Simulation summary

| crystal | symmetry | system | lab value | functional | remark | result |
|---|---|---|---|---|---|---|
| Nb2Tl5S4Cl9 | Immm | substitutional lead on the thallium site (6-fold site), 1/10 substitution | - | r²SCAN+rVV10 | - | calculated widest DOS gap near the Fermi level EF 1.449 eV; calculated E_LUMO − E_HOMO 0.000 eV |
| ZnInAlO4 | Cmcm | neutral In-on-Zn antisite, 28-atom cell | - | HSE06 | - | calculated widest DOS gap near the Fermi level EF 2.878 eV; calculated E_LUMO − E_HOMO 0.000 eV |
| ZnTe | P6422 | - | ZnTe (F-43m): band gap 2.3 eV (bulk) | HISS | - | calculated widest DOS gap near the Fermi level EF 1.740 eV; calculated E_LUMO − E_HOMO 1.740 eV |
| HfGeO4 | P2_12_12 | neutral native oxygen interstitial, 24-atom simulation cell | - | M08-HX | - | calculated widest DOS gap near the Fermi level EF 8.702 eV; calculated E_LUMO − E_HOMO 8.702 eV |
| wurtzite-derived Zn2PN3 | - | substitutional mercury on the zinc site, 25% Hg substitution | undoped Zn2PN3 (Cmc21): band gap 3.8 eV (powder, 295 K, diffuse reflectance) | DD-PBE0 | - | calculated widest DOS gap near the Fermi level EF 3.018 eV; calculated E_LUMO − E_HOMO 3.018 eV |
| K2HgGeI6 | R3 | substitutional chlorine on the iodine site (next to 1 Ge), 1/24 substitution | - | DD-r²SCANH | doubtful: the step to a band edge, which was taken from another method's bands, may not hold here | calculated widest DOS gap near the Fermi level EF 3.989 eV; calculated E_LUMO − E_HOMO 3.989 eV |
| KVS2O8 | R-3 | - | - | HSE06 | doubtful | calculated widest DOS gap near the Fermi level EF 3.349 eV |
| Rb3PdF5 | P4/mbm | - | - | mTASK | doubtful | calculated widest DOS gap near the Fermi level EF 4.362 eV |
| palmierite-type Ba3Nb2O8 | - | substitutional bismuth on the niobium site, 1/4 substitution | - | optPBE-vdW | doubtful | calculated widest DOS gap near the Fermi level EF 2.199 eV |
| CuInTe2 | I-42d | substitutional lutetium on the indium site, 1/8 substitution | undoped CuInTe2 (chalcopyrite, I-42d): band gap 0.95 eV (298 K) | HSE06 | - | calculated widest DOS gap near the Fermi level EF 1.186 eV; calculated E_LUMO − E_HOMO 1.186 eV |
| A-type La2O3 | - | substitutional titanium on the lanthanum site, 1/18 substitution | undoped La2O3 (P-3m1): band gap 6.0 eV (approximate) | B3PW91 | - | calculated widest DOS gap near the Fermi level EF 3.530 eV; total spin magnetic moment of the cell 1 μB; max. atomic spin moment ms 0.810 μB |
| SiO2 | I-42d | substitutional antimony on the silicon site, 1/16 substitution | undoped SiO2 (phase not stated): band gap 9.0 eV (300 K) | DD-RSH-CAM | doubtful | calculated widest DOS gap near the Fermi level EF 4.564 eV |
| Ba2LaCu5S6 | C2/m | neutral xenon interstitial defect, 42-atom simulation cell | - | DD-r²SCANH+SOC | - | calculated widest DOS gap near the Fermi level EF 1.687 eV; calculated E_LUMO − E_HOMO 1.687 eV |
| LiNbFeSn | F-43m | - | - | DD-RSH-CAM | - | calculated widest DOS gap near the Fermi level EF 0.650 eV; calculated E_LUMO − E_HOMO 0.650 eV |
| ramsdellite TiO2 | Pnma | - | TiO2 (TiO2(B)): band gap 3.0 eV (n-type) | HSE06 | - | calculated widest DOS gap near the Fermi level EF 4.130 eV; calculated E_LUMO − E_HOMO 4.130 eV |
| 6H-BaTiO3 | - | substitutional antimony on the titanium site (site 1 of 2), 1/6 substitution | undoped BaTiO3 (P4mm): band gap 3.1 eV (powder, diffuse reflectance) | HSE06 | - | calculated widest DOS gap near the Fermi level EF 2.707 eV; calculated E_LUMO − E_HOMO 0.710 eV; total spin magnetic moment of the cell 1 μB; max. atomic spin moment ms 0.721 μB |
| CdSnZnO3 | P2_1/m | neutral zinc-on-cadmium antisite, 24-atom simulation cell | - | HSE06+D3(BJ) | - | calculated widest DOS gap near the Fermi level EF 1.569 eV; calculated E_LUMO − E_HOMO 1.569 eV |
| RbPO3 | P2_1/c | substitutional cesium on the rubidium site, 1/8 substitution | - | r2SCAN | - | calculated widest DOS gap near the Fermi level EF 6.047 eV; calculated E_LUMO − E_HOMO 6.047 eV |
| CdZnO2 | P-4m2 | neutral O vacancy (next to 4 Cd), 32-atom cell | - | PBEsol | - | calculated widest DOS gap near the Fermi level EF 0.919 eV; calculated E_LUMO − E_HOMO 0.919 eV |
| CsCl2 | P-1 | - | - | HSE06 | - | calculated widest DOS gap near the Fermi level EF 3.537 eV; calculated E_LUMO − E_HOMO 3.537 eV |
| orthorhombic perovskite CdSnO3 | - | - | optical gap 3.0 eV (at an unstated temperature) | GW (G0W0 from PBE) | - | calculated widest DOS gap near the Fermi level EF 1.990 eV; calculated E_LUMO − E_HOMO 1.990 eV |
| stannite-type Cu2CdSnSe4 | - | substitutional bismuth on the tin site, 1/4 substitution | undoped Cu2CdSnSe4 (tetragonal, I-42m): band gap 0.96 eV | HSE06 | doubtful | calculated widest DOS gap near the Fermi level EF 0.427 eV |
| Cs3FeBr5 | I4/mcm | - | - | B1WC | doubtful | calculated widest DOS gap near the Fermi level EF 2.655 eV |
| KLi2AcBi2 | P-3m1 | substitutional palladium on the lithium site, 1/8 substitution | - | HSE06 | - | calculated widest DOS gap near the Fermi level EF 0.655 eV; calculated E_LUMO − E_HOMO 0.000 eV |
| MgCdZnO3 | C2/m | - | - | AM05 | - | calculated widest DOS gap near the Fermi level EF 0.668 eV; calculated E_LUMO − E_HOMO 0.668 eV |
| GaAl5Sb6 | R3 | neutral antimony-on-aluminum antisite (site 2 of 3), 48-atom simulation cell | - | HSE06 | - | calculated widest DOS gap near the Fermi level EF 0.733 eV; calculated E_LUMO − E_HOMO 0.733 eV |
| Sr2AuSb | Fm-3m | - | - | HSE12s | - | calculated widest DOS gap near the Fermi level EF 0.695 eV; calculated E_LUMO − E_HOMO 0.695 eV |
| CaHfO3 | Imma | neutral hafnium vacancy, 30-atom simulation cell | - | r2SCAN | - | calculated widest DOS gap near the Fermi level EF 3.873 eV; calculated E_LUMO − E_HOMO 0.000 eV |
| Cd2Hg2SeTe3 | Pmm2 | substitutional bromine on the tellurium site (site 1 of 2), 1/12 substitution | - | HSE06 | - | calculated widest DOS gap near the Fermi level EF 0.523 eV; calculated E_LUMO − E_HOMO 0.000 eV |
| Ge7SSe2Te4 | Cm | neutral selenium vacancy (6-fold site), 42-atom simulation cell | - | HSE06 | - | calculated widest DOS gap near the Fermi level EF 0.331 eV; calculated E_LUMO − E_HOMO 0.227 eV |
| SnS2 | R-3m | substitutional silicon on the tin site (site 1 of 2), 1/12 substitution | undoped SnS2 (2H): band gap 2.18 eV | HSE06 | - | calculated widest DOS gap near the Fermi level EF 2.005 eV; calculated E_LUMO − E_HOMO 2.005 eV |
| NaBaIrH6 | F-43m | - | - | HSE06+SOC | - | calculated widest DOS gap near the Fermi level EF 4.197 eV; calculated E_LUMO − E_HOMO 4.197 eV |